## tetragonal TaCs2Cl4I2 (I4/mmm)
GGA-PBEsol results
volume: 33.9 Å3/atom

## hexagonal cobalt monosulfide
GGA-PBEsol results
volume: 11.9 Å3/atom
experiment: volume = 12.66 Å³/atom (diffraction)

## BaCaTe4 (P4/nbm)
r2SCAN meta-GGA results
volume: 35.4 Å3/atom

## trigonal Bi2SmLi3 (P-3m1)
GGA-PBEsol results
volume: 23.1 Å3/atom
experiment: volume = 22.88 Å³/atom (200 K, diffraction)